Computed values

formula & symmetry & case & method & result & expt. \\
\hline
Nb₂Pb & I4/mmm & - & LDA & density of states within about 0.2 eV of the Fermi energy 0.487 states/eV per atom; average Fermi velocity 4.563 10⁵ m/s & - \\
WRu₂Co & P4/mmm & - & GGA-PBEsol & density of states within about 0.2 eV of the Fermi energy 0.855 states/eV per atom; average Fermi velocity 4.040 10⁵ m/s; G_VRH 174.6 GPa; Hill-averaged Young's modulus 444.9 GPa; C11 485.4 GPa; C12 226.8 GPa & - \\
Zr₂NbAg & P4/mmm & - & r²SCAN & density of states within about 0.2 eV of the Fermi energy 0.993 states/eV per atom; average Fermi velocity 3.586 10⁵ m/s; direction-averaged Drude plasma frequency 4.763 eV; unscreened plasma energy in the basal plane 4.921 eV; Drude plasma energy ħω_p along the c axis 4.430 eV; orientationally averaged ρλ figure of merit 9.621 10⁻¹⁶ Ω m² & - \\
SrCaAuAl & Amm2 & at the lattice parameters of SrCaAuZn & v2-sregTM & density of states within about 0.2 eV of the Fermi energy 0.835 states/eV per atom; average Fermi velocity 4.111 10⁵ m/s & - \\
ZrTiAg₂Si₄ & P4mm & - & LDA & density of states within about 0.2 eV of the Fermi energy 0.397 states/eV per atom & - \\
YTaN2 & P63/mmc & - & GGA-PBEsol & density of states within about 0.2 eV of the Fermi energy 0.037 states/eV per atom; G_VRH 175.4 GPa; Hill-averaged Young's modulus 430.9 GPa; C11 481.2 GPa; C12 147.2 GPa; C13 150.6 GPa & - \\
IrCu₅ & R32 & - & LDA & density of states within about 0.2 eV of the Fermi energy 0.479 states/eV per atom & - \\
Sn₃C & P3̄m1 & - & HSE & density of states within about 0.2 eV of the Fermi energy 0.312 states/eV per atom & - \\
Mo₂P₃ & P6̄m2 & - & vdW-DF & density of states within about 0.2 eV of the Fermi energy 0.242 states/eV per atom & - \\
Ga3AlAs2N2 & Cmm2 & - & TASK & density of states within about 0.2 eV of the Fermi energy 0.053 states/eV per atom & - \\
Sc₂RuNi & Fm3̄m & - & r²SCAN & density of states within about 0.2 eV of the Fermi energy 0.409 states/eV per atom; average Fermi velocity 4.515 10⁵ m/s; G_VRH 61.48 GPa; Hill-averaged Young's modulus 160.4 GPa; C11 218.8 GPa; C12 95.77 GPa & - \\
PtZnGa & P6̄2m & - & HSE & density of states within about 0.2 eV of the Fermi energy 0.195 states/eV per atom & - \\
Lu2WMo & P4mm & - & HSE & density of states within about 0.2 eV of the Fermi energy 0.526 states/eV per atom; average Fermi velocity 4.747 10⁵ m/s & - \\
Sc₃Ru₂Pt & Cmmm & - & HSE & density of states within about 0.2 eV of the Fermi energy 0.372 states/eV per atom & - \\
Sc₃Te₂Se & P3̄m1 & uniaxial strain ∥ [0001]: -4.5% & HSE & density of states within about 0.2 eV of the Fermi energy 0.529 states/eV per atom; strain-induced change in total energy 9.403 meV atom⁻¹; uniaxial stress (tension positive) -2.942 GPa & - \\
CaLaCu₄ & Imm2 & at the lattice parameters of CaLaAu₄ & HSE & density of states within about 0.2 eV of the Fermi energy 0.519 states/eV per atom & - \\
TiAl₆ & C2/m & - & BEEF-vdW & density of states within about 0.2 eV of the Fermi energy 0.688 states/eV per atom & - \\
Mn2As & P4/nmm & +3% uniaxial strain along [100] & LDA & density of states within about 0.2 eV of the Fermi energy 1.001 states/eV per atom; near-EF spin polarization -33.61 %; maximum local spin moment 3.222 μB & unstrained Mn2As (P4/nmm): ordered moment 3.5 μB (for Mn, neutron powder diffraction) \\
Mn3Si & Fm-3m & -3.6% uniaxial strain along [001] & vdW-DF-cx & density of states within about 0.2 eV of the Fermi energy 1.125 states/eV per atom; average Fermi velocity 1.749 10⁵ m/s; near-EF spin polarization 56.19 %; maximum local spin moment 2.024 μB & unstrained Mn3Si (Fm-3m): ordered moment 0.19 μB (single crystal, for Mn, single-crystal neutron diffraction) \\
Mo2CuRh & Pmm2 & - & mBEEF & density of states within about 0.2 eV of the Fermi energy 0.679 states/eV per atom; average Fermi velocity 4.091 10⁵ m/s & - \\
Nb₂RuCu & P4/mmm & - & r²SCAN & density of states within about 0.2 eV of the Fermi energy 0.772 states/eV per atom; average Fermi velocity 5.014 10⁵ m/s & - \\
indium monoselenide & F4̄3m & - & TASK & density of states within about 0.2 eV of the Fermi energy 0.563 states/eV per atom; average Fermi velocity 4.940 10⁵ m/s & - \\
PbPtS₃Te & P3m1 & - & r²SCAN-L & density of states within about 0.2 eV of the Fermi energy 0.380 states/eV per atom & - \\
CoMo₃ & Immm & uniaxial strain ∥ [001]: -0.5% & HISS & density of states within about 0.2 eV of the Fermi energy 0.476 states/eV per atom; near-EF spin polarization -0.71 %; maximum local spin moment 2.083 μB & - \\